Calculated properties

We ran DFT-PBE on BaHfInGe2 (No. 65) and found that its average DOS within approximately ±0.2 eV of the Fermi level is 0.391 states/eV per atom.
When WO3 (tungstic oxide) (No. 221) (uniaxial strain ∥ [110]: -1.5%) is calculated with DFT-PBE, the V/N is 13.9 Å^3/atom. Measurements on unstrained WO3 (P21/c) find a volume of 13.24 Å³/atom (diffraction).
When Si3GeO8 (No. 148) (+3% biaxial strain parallel to (0001), zero out-of-plane strain) is calculated with DFT-PBEsol, the conduction-band effective mass is 0.31 m₀.
We ran DFT (LDA) on Cs2TeCl3I3 (No. 160) and found that its conduction-band effective mass is 0.48 m₀.
We ran PBE+D3 on NaAlS2 (I41/amd) (remark: doubtful) and found that its softest optical mode frequency at q = 0 (negative if unstable) is -193.7 cm^-1.
We ran DFT (LDA) on a sheet of GeBiSbSe4 (+2.4% biaxial strain in its plane) and found that its strain energy is 8.364 meV per atom and its mean in-plane stress (σ_xx + σ_yy)/2 (negative in compression) is 2.804 N/m.
When AgCl (F-43m) (+3% uniaxial strain along [110]) is calculated with DFT-PBE, the crystallographic density D_x is 4.288 g/cc, the average distance from each atom to its closest neighbor is 2.618 Å, the minimum first-shell distance around Ag is 2.618 Å, the distance from silver to the furthest atom in its first coordination sphere is 2.630 Å and the ⟨ε_⊥⟩ is -1.371 %. Experimentally, unstrained AgCl (rock salt, Fm-3m) has a density of 5.59 g/cm³.
When MnWSb2 (No. 164) (4.5 GPa) is calculated with DFT-PBE, the highest spin moment of any atom is 2.807 μB.
We ran DFT-PBE on B2Al2N3P (No. 25) and found that its average DOS within approximately ±0.2 eV of the Fermi level is 0.171 states/eV per atom.
We ran rev-vdW-DF2 on Ge2Au2Te5 (No. 164) and found that its crystallographic density D_x is 8.443 g/cc, its average distance from each atom to its closest neighbor is 2.902 Å, its cell parameter a is 4.193 Å, its length of lattice vector c is 15.21 Å and its average distance from the Au site to its 6 nearest neighbors is 2.884 Å.
We ran DFT (LDA) on LiCd7 (No. 187) and found that its average DOS within approximately ±0.2 eV of the Fermi level is 0.290 states/eV per atom.
We ran MACE-MPA-0 (machine-learned potential) on YAlSe3 (No. 155) ((0001) plane strained biaxially by -2%) and found that its strain energy is 6.639 meV per atom and its mean in-plane normal stress in the tension-positive convention is -2.201 GPa.
We ran PW91 on RhPtAl2 (C2/m) and found that its ΔH_f is -0.77 eV/atom.
We ran optB88-vdW on TiRu3O8 (No. 12) (uniaxial strain ∥ [001]: -3%) and found that its V/N is 10.6 Å^3/atom.
We ran PET-MAD-S 1.6 (machine-learned potential) on TiTaNb5Ru7 (No. 38) (uniaxial strain ∥ [100]: +2%) and found that its V/N is 15.7 Å^3/atom.
When CuSe2NbO7 (Cmcm) is calculated with PBE+D3(BJ), the V/N is 13.5 Å^3/atom.
We ran DFT-PBE on TiWN2 (No. 166) and found that its cell parameter a is 3.006 Å, its length of lattice vector c is 15.16 Å, its crystallographic density D_x is 10.90 g/cc, its average distance from each atom to its closest neighbor is 2.131 Å, its minimum first-shell distance around Ti is 2.115 Å and its distance from titanium to the furthest atom in its first coordination sphere is 2.115 Å.
When W4Cr3 (No. 12) is calculated with DFT-PBEsol, the ΔH_f is 0.12 eV/atom.
When YScAlN3 (No. 156) is calculated with DFT-PBEsol, the V/N is 11.2 Å^3/atom.
When W4SSe7 (No. 6) ((001) plane strained biaxially by +0.5%) is calculated with PBE+D3(BJ), the cell parameter a is 5.681 Å, the length of lattice vector b is 3.280 Å, the length of lattice vector c is 12.70 Å, the crystallographic density D_x is 9.260 g/cc, the average distance from each atom to its closest neighbor is 2.506 Å and the minimum first-shell distance around W is 2.413 Å.
When MgCd2ZnTe4 (No. 82) is calculated with DFT-PBE, the V/N is 34.0 Å^3/atom.
When WZ aluminium arsenide (using the GaAs cell parameters) is calculated with DFT-r2SCAN, the softest optical mode frequency at q = 0 (negative if unstable) is 76.27 cm^-1.
We ran DFT-PBEsol on BeZnS2 (No. 160) ((0001) plane strained biaxially by +1%) and found that its calculated VBM–CBM gap is 2.78 eV.
We ran PET-OMAD-S (machine-learned potential) on InGa5SbAs5 (No. 156) and found that its bulk elastic modulus is 58 GPa.
We ran GW (G0W0 from LDA) on CuAu-type InGaP2 and found that its calculated VBM–CBM gap is 1.32 eV. In experiments on Ga0.5In0.5P (alloy, F-43m), the band gap is 1.9 eV (298 K, direct, random alloy (disordered Ga/In)).
When wurtzite carborundum ((0001) plane strained biaxially by -1.5%) is calculated with CHGNet 0.3.0 (machine-learned potential), the strain energy is 4.956 meV per atom and the mean in-plane normal stress in the tension-positive convention is -6.128 GPa.
When alpha-potassium tetrahydridoborate (No. 216) is calculated with DFT-PBE, the m_h* (harmonic average over directions) is 1.678 m₀.
We ran HSE06@PBE on SnSSe (No. 12) and found that its calculated VBM–CBM gap is 1.37 eV. When SnSSe (alloy, P-3m1) is measured, the band gap is 1.59 eV (nanostructure, diffuse reflectance).
When cubic rhenium(VI) oxide (uniaxial ε_[001] = +2%, ε_⊥ = 0) is calculated with DFT-PBEsol, the softest optical mode frequency at q = 0 (negative if unstable) is 318.4 cm^-1.
When In2AlSb3 (No. 156) (uniaxial strain ∥ [11-20]: +1%) is calculated with DFT (LDA), the strain energy is 0.506 meV per atom and the stress along the uniaxial loading direction (positive for tension) is 0.660 GPa.
We ran PBE+D3(BJ) on CdSSe4 (No. 31) (uniaxial strain ∥ [100]: -0.8%) and found that its conduction-band effective mass is 0.87 m₀.
We ran PBE+D3(BJ)+SOC on SnO (Pmn21) (+0.5% biaxial strain in the (010) plane) (remark: doubtful: it relaxed to a cell whose proportions differ from the given one's by over 8%) and found that its V/N is 17.7 Å^3/atom. Experiment gives unstrained SnO (P4/nmm) a volume of 17.46 Å³/atom (diffraction).